Calculated properties

Crystal, Space group, System, lab value, Functional, Result
anatase (O2Ti), -, "+1.5% shear, axes [100] and [001]", "O2Ti (I41/amd): thermal conductivity 13.9 W/(m K) (film, 345 nm, in the basal plane, 295 K, beam-offset time-domain thermoreflectance)", DFT-PBEsol, lowest optical phonon at the zone centre (negative if imaginary) 134.8 cm⁻¹; lattice thermal conductivity across the c axis at 300 K 10.55 W/(m K)
ordered Sn0.5Ge1.5C, Cm, P = 8 GPa, -, DFT-PBEsol, lowest optical phonon at the zone centre (negative if imaginary) 68.78 cm⁻¹
In4N3Sb, P3m1, -, -, DFT-r2SCAN, lowest optical phonon at the zone centre (negative if imaginary) 25.61 cm⁻¹
MoS2Se6W3, P3m1, +1.5% equibiaxial strain in (0001), -, PET-OMat-S+D3(BJ) (machine-learned potential), lowest optical phonon at the zone centre (negative if imaginary) 16.14 cm⁻¹
AsB5N3P, Imm2, "+2.25% shear, axes [001] and [100]", -, PET-OMAD-S (machine-learned potential), lowest optical phonon at the zone centre (negative if imaginary) 162.6 cm⁻¹
As2Ga2In2PSb, P2, -, -, DFT (LDA), lowest optical phonon at the zone centre (negative if imaginary) 50.98 cm⁻¹
BaCdPt4, F-43m, -, -, DFT (LDA), lowest optical phonon at the zone centre (negative if imaginary) 63.40 cm⁻¹
CdSnTe2, P3m1, -, -, rVV10, lowest optical phonon at the zone centre (negative if imaginary) 13.58 cm⁻¹